Benchmark for BaGa2As2 (P21/c)

Volume: calculated: HSE06 hybrid DFT 26.04 Å³/atom; CHGNet 0.3.0 (machine-learned potential) 27.41 Å³/atom; DFT (PBE) 26.86 Å³/atom; DFT (PBEsol) 25.33 Å³/atom; the learned potential PET-MAD, at its own relaxed structure and not DFT's 25.88 Å³/atom; PET-OMAD-S (machine-learned potential) 25.15 Å³/atom; r2SCAN+rVV10 25.47 Å³/atom; r2SCAN meta-GGA 25.99 Å³/atom; PET-MAD-S 1.6 (machine-learned potential) 25.89 Å³/atom; PET-OMat-S (machine-learned potential) 26.94 Å³/atom; PET-MAD-S 1.6+D3(BJ) (machine-learned potential) 25.29 Å³/atom | experiment: 25.62 Å³/atom (200 K, diffraction)